Formula & Space group & System & Theory & Remark & Result & experiment \\
\hline
Ge$_{13}$C$_3$ & Cm & - & GFN1-xTB (tight binding) & doubtful: it relaxed to a cell whose proportions differ from the given one's by over 8% & wavenumber of the lowest-lying optical phonon at the Brillouin zone centre (negative if imaginary) 59.06 1/cm & - \\
In5GaAs6 & P-4m2 & - & DFT-LDA & - & average volume per atom 26 Å³ per atom & - \\
Ca2RuSnO6 & P4/mmm & on the lattice of Pb2RuSnO6 & DFT (PBEsol) & - & magnetic moment per atom 0.2 μB per atom & - \\
Ti$_5$SnN$_6$ & C2/m & (001)-plane biaxial strain: +4.5% & GFN1-xTB (tight binding) & - & average volume per atom 9 Å³ per atom & - \\
Na4CTe6O & P-62m & - & PBE+D3 & - & average volume per atom 29 Å³ per atom & - \\
Mn6Co2CN & P4/mmm & - & revPBE & doubtful: it includes the strain energy of another functional's geometry & formation enthalpy 0.0 eV atom⁻¹ & - \\
Al$_2$B$_2$N$_3$Sb & P$\bar{6}$m2 & - & rVV10 & - & wavenumber of the lowest-lying optical phonon at the Brillouin zone centre (negative if imaginary) -414.0 1/cm & - \\
fcc indium & - & - & PET-MAD-S 1.6 (machine-learned potential) & - & average volume per atom 26 Å³ per atom & In (I4/mmm): volume 26.14 Å³/atom (diffraction) \\
ordered MgSn$_{0.5}$Si$_{0.5}$O$_3$ & R3 & - & DFT-LDA & doubtful: it includes the strain energy of another functional's geometry & formation enthalpy -2.7 eV atom⁻¹ & - \\
In2Ge4O11 & P-1 & - & PBEsol+D3(BJ) & doubtful: it includes the strain energy of another functional's geometry & formation enthalpy -1.5 eV atom⁻¹ & - \\
HfTe$_2$ (hafnium ditelluride) & P$\bar{3}$m1 & - & PBE+D3(BJ) & - & cell length a 3.879 angstrom; c lattice constant 6.537 angstrom; ρ 8.453 g/cm3; ⟨d$_{NN}$⟩ 2.869 angstrom & a = 3.95, c = 6.69 Å (1T) \\
ordered ZnSe$_{0.5}$Te$_{0.5}$ & R3m & (0001)-plane biaxial strain: -1.2% & DFT (PBEsol) & - & average volume per atom 25 Å³ per atom & - \\